compound & space group & functional & volume per atom [Å³ per atom] & lab value \\
\hline
PmIr$_{2}$P$_{2}$ & P3$_{1}$21, #152 & r2SCAN & 18 & - \\
CuMnF$_{5}$ & C2/c, #15 & r2SCAN & 13 & - \\
Zr$_{3}$Ti$_{3}$B$_{2}$S$_{4}$ & P3m1, #156 & r2SCAN & 15 & - \\
MnNb$_{3}$O$_{6}$ & Immm, #71 & r2SCAN+U & 12 & volume 11.77 Å³/atom (298 K, diffraction) \\